First-principles data

When K2NiF4-type Cs2CdCl4 is calculated with r2SCAN, the volume is 34.1 A^3/atom. Experiment gives it a volume of 33.36 Å³/atom (diffraction). When orthorhombic LaCoAl4 (Pmma, orthorhombic) is calculated with r2SCAN, the volume is 18.1 A^3/atom. In experiments on it, the volume is 18.40 Å³/atom (diffraction).